## AuBaTeF (P4/nmm, tetragonal)
SevenNet-l3i5 (machine-learned potential) results
volume: 25.5 Å³ per atom

## AlScBN3 (P3m1, trigonal)
AM05 results
volume: 10.1 Å³ per atom

## GeSi3O8 (Pmmm), -1% uniaxial strain along [001]
DFT-PBE results
volume: 8.5 Å³ per atom

## siderite (iron carbonate) (R-3c, rhombohedral), no spin
DFT-PBEsol results
volume: 8.0 Å³ per atom
experiment: FeCO3 (R-3c): volume 9.75 Å³/atom (diffraction)

## SiGe5P8 (Pm, monoclinic)
DFT-PBE results
volume: 23.3 Å³ per atom

## NiCo (R-3m, rhombohedral)
MEAM (force field) results
volume: 11.0 Å³ per atom

## Li3Ag3H5Br (P3m1)
SevenNet-l3i5 (machine-learned potential) results
remark: doubtful: it relaxed to a cell whose proportions differ from the given one's by over 8%
volume: 12.2 Å³ per atom

## ZrPtSe4 (P-3m1)
PBE+D3(BJ) results
volume: 22.2 Å³ per atom

## diamond cubic silicon (Fd-3m, cubic)
r2SCAN+SOC results
volume: 20.2 Å³ per atom
experiment: volume 20.02 Å³/atom (298 K, diffraction)

## GeZnO2 (P4mm), at 6 GPa
rev-vdW-DF2 results
volume: 12.6 Å³ per atom

## Pt3Al7 (Im-3m)
MACE-MPA-0 (machine-learned potential) results
volume: 16.8 Å³ per atom

## NiPbAsO4 (P-1, triclinic)
PBE+U results
volume: 17.6 Å³ per atom